L10 CoPt in P4/mmm was studied in DFT (PBE), where its unit-cell edge length a equals 2.691 Å, its unit-cell parameter c equals 3.726 Å, its mass per unit volume equals 15.63 g/cm³, its mean nearest-neighbour (NN) spacing equals 2.663 Å and its minimum interatomic distance equals 2.663 Å. When it is measured, a = 2.691, c = 3.684 Å (diffraction). When CoPt (phase not stated) is measured, the density is 15.7 g/cm³ (X-ray density).
The (100) surface of rutile MoO2 in P42/mnm (11.7 Å film) was studied in optB88-vdW, where its theoretical band gap Eg equals 0.00 eV.
Within DFT-LDA, the (0001) surface of FeCo2 in P-3m1 (6.2 Å film) is found to have a net spin moment of 2.02 μ_B/atom.
Within DFT (PBEsol), a substitutional Al impurity at the Ga site (Al_Ga) in CuZn2GaS4 in I-42m (substituted fraction x = 1/4) is found to have a substitution energy E_sub of -0.90 eV.